BaMn2P2 (space group I4/mmm)
functional: r²SCAN+D4
longitudinal speed of sound: 4.67 km/s
transverse speed of sound: 2.78 km/s
Debye temperature: 329 K
expt.: Debye temperature 348 K (ThCr2Si2-type tetragonal, single crystal, calorimetric, low-temperature heat capacity)

BiVO2(SeO3)2 (space group P21/c)
functional: MS2
calculated least direct gap: 2.61 eV

empressite (AgTe), based on the r²SCAN-rVV10 crystal structure
functional: G0W0@r²SCAN, plus r²SCAN's shift by spin-orbit coupling
calculated least direct gap: 0.72 eV
expt.: band gap 0.73 eV (orthorhombic)

monoclinic NiP2 (space group C2/c)
functional: DFT (r2SCAN)
calculated band gap: 0.51 eV
expt.: optical gap 0.73 eV (298 K)

A15 Zr3Au (space group Pm-3n)
functional: optB88-vdW
formation energy: -0.38 eV/atom

calcite-type ZnCO3
functional: PBE+D3
calculated band gap: 3.68 eV

LaSbS2Br2 (space group P21/c)
functional: r²SCAN+rVV10
lattice constant a: 8.796 Å
lattice constant b: 9.226 Å
lattice constant c: 17.235 Å
cell angle β: 104.43 degrees

Ba4Ru3O10 (space group Cmce)
functional: DFT-PBE
calculated band gap: 0.15 eV

Sr2SnS3F2 (space group Pnma)
functional: revPBE
volume: 22.6 Å³/atom
expt.: volume 20.79 Å³/atom (diffraction)

Heusler Co2TiSn (space group Fm-3m)
functional: r²SCAN+D3
net magnetic moment: 0.50 μB/atom
expt.: net moment 0.492 μB/atom (at 5 K, by SQUID magnetometry, on a polycrystal)

calcite-type GaBO3 (space group R-3c)
functional: revPBE+D3
lattice constant a: 4.621 Å
lattice constant c: 14.308 Å
expt.: a = 4.566, c = 14.176 Å (single crystal, 100 K, single-crystal X-ray diffraction)

Li2In2GeS6 (space group Cc)
functional: r²SCAN+D3
formation energy: -0.94 eV/atom